{"compound": "Pt5Au", "space_group": "P4/mmm", "system": "+1.2% biaxial strain in the (001) plane", "method": "r2SCAN+SOC", "volume per atom [Å3/atom]": 16}
{"compound": "CaH2", "space_group": "Fm-3m", "method": "TPSS", "volume per atom [Å3/atom]": 13, "experiment": "CaH2 (Pnma): volume = 12.23 Å³/atom (293 K, diffraction)"}
{"compound": "TlGa4AlSb6", "space_group": "P3m1", "method": "PET-OMAD-S (machine-learned potential)", "Hill shear modulus [GPa]": 22.96, "isotropic Young's modulus in the Voigt–Reuss–Hill (VRH) scheme [GPa]": 59.02, "elastic constant C11 [GPa]": 79.72, "elastic constant C12 [GPa]": 30.33, "elastic constant C13 [GPa]": 25.60, "elastic constant C33 [GPa]": 90.16}
{"compound": "HfZrRu2Bi2", "space_group": "P-4m2", "system": "on the lattice of HfZrRu2Sb2", "method": "r2SCAN+SOC", "DOS within ~0.2 eV of EF [states/eV per atom]": 1.124}